Calculations on a free-standing 2D crystal of W2S2SeTe with TASK yield a calculated bandgap of 1.6 eV.
With r2SCAN meta-GGA, we obtain for Ga7AlN2Sb6 [R3m, rhombohedral] a calculated bandgap of 0.0 eV.
Calculations on LiAuBr2 [R-3m] with DFT (PBEsol) yield a calculated bandgap of 2.4 eV.
With DFT-LDA, we obtain for Pd2NiSi4 [C2/m, monoclinic] (-1.6% uniaxial strain parallel to [100]) a calculated bandgap of 0.0 eV.
With rev-vdW-DF2+SOC, we obtain for VPt2S6 [P-3m1] (at 2 GPa) a calculated bandgap of 0.0 eV.
With OFR2, we obtain for Ti2Co5NiAl4 [I4/mmm, tetragonal] (+1% uniaxial strain parallel to [001]) a calculated bandgap of 0.0 eV.
Calculations on Cu3PO4 [P-43m] with LAK yield a calculated bandgap of 0.0 eV.
With DFT-LDA, we obtain for SiGe2P4 [P21/m, monoclinic] a calculated bandgap of 0.0 eV.
Calculations on VZrPt2S8 [P3m1, trigonal] (at 1 gigapascals) with MVS yield a calculated bandgap of 0.0 eV.
Calculations on Al5GaAs5Se [P1, triclinic] (with the lattice vectors of ScAl5As5Se) with HSE06 hybrid DFT yield a calculated bandgap of 0.0 eV.
Calculations on Co3CuIn4 [P3m1, trigonal] with DFT-LDA yield a calculated bandgap of 0.0 eV.
With DFT (PBEsol), we obtain for CeRhIn [P-62m, hexagonal] ((0001) biaxial strain, ε = -1.5%) a calculated bandgap of 0.0 eV.
With HSE06 hybrid DFT, we obtain for Ir7Ge [Fm-3m, cubic] a calculated bandgap of 0.0 eV.
Calculations on Y2Co5P2 [P4/mmm, tetragonal] ((001) biaxial strain, ε = +1.5%) with HSE06 hybrid DFT yield a calculated bandgap of 0.0 eV.
With DD-RSH-CAM, we obtain for HgBrI [Cmc21, orthorhombic] (at 4 gigapascals) a calculated bandgap of 2.3 eV. As measured, HgBrI (alloy, Cmc21) at ambient pressure has a band gap of 2.7 eV (approximate absorption edge from UV-vis diffuse reflectance).
Calculations on Pd6Ni [C2/m, monoclinic] with HSE06 hybrid DFT yield a calculated bandgap of 0.0 eV.